DFT results

crystal & symmetry & case & functional & remark & result & measured \\
\hline
tetragonal HgCdC4N4S4 & I-4, no. 82 & under uniaxial strain of -1.5% in the [100] direction & PBEsol & doubtful: the cell isn't fully relaxed; without LO-TO splitting & top zone-centre optical mode 2163 cm^-1 & unstrained HgCdC4N4S4 (I-4): highest zone-centre phonon = 2120 cm⁻¹ (FTIR absorption) \\
tetragonal Zr2Rh2AsP & P-4m2, no. 115 & - & PBEsol & without LO-TO splitting & top zone-centre optical mode 282 cm^-1 & - \\
BaCdSn & P63mc & - & vdW-DF-cx & - & volume 31.1 Å^3/atom & - \\
Ti3Ru3BP2 & P-62m & - & PET-OMat-S (machine-learned potential) & without LO-TO splitting & top zone-centre optical mode 511 cm^-1 & - \\
cubic Cs2RbGaF6 & Fm-3m, no. 225 & - & LDA & - & calculated minimum vertical band gap 6.011 eV & - \\
monoclinic Mg3PCl3 & Pm, no. 6 & - & r2SCAN+SOC & doubtful & mh* (harmonic average over directions) 0.674 m_0 & - \\
orthorhombic SiGe & Fmmm, no. 69 & (001) in-plane biaxial strain of -1.5%, no out-of-plane cell relaxation & AM05 & - & strain-induced change in total energy 5.781 meV atom⁻¹; direction-averaged in-plane stress σip (positive for tension) -2.788 GPa & - \\
tetragonal CdHgS2 & P-4m2, no. 115 & - & WC & doubtful: the gap is so narrow that the bands may be crossed or inverted & calculated band-gap energy 0.09 eV & - \\
hexagonal Zr2Ga & P63/mmc, no. 194 & - & vdW-DF-cx & - & calculated band-gap energy 0.00 eV & Zr2Ga (C16, I4/mcm): band gap = 0 eV (a metal, no gap) \\
hexagonal YMgB4 & P6/mmm, no. 191 & m/n superlattice, m = 1, n = 1 & PET-OMAD-S (machine-learned potential) & - & B0 134 GPa & - \\
Ca3Zn2P4 & C2/m & - & HSE06 & - & volume 20.5 Å^3/atom & - \\
hexagonal MgPd5 & P-62m, no. 189 & - & r2SCAN & - & volume 15.1 Å^3/atom & - \\
tetragonal RbK2WS4 & I-42m, no. 121 & - & HSE06 & - & density of states N(E) averaged over approximately EF ± 0.4 eV 0.511 states/eV per atom; maximum zone-centre vibrational frequency of the computational cell 439.2 cm^-1 & - \\
Be2Ge2PAs3 & C2 & - & PET-OMat-S (machine-learned potential) & - & volume 19.6 Å^3/atom & - \\
monoclinic Mg2CdZnO4 & Cm, no. 8 & - & HSE06 & - & calculated minimum vertical band gap 2.967 eV & - \\
cubic Sc5CuS8 & F-43m, no. 216 & - & PBEsol & - & lowest zone-center optical phonon frequency (negative if imaginary) 88.47 cm^-1; birefringence (ne − no) 0.000 & - \\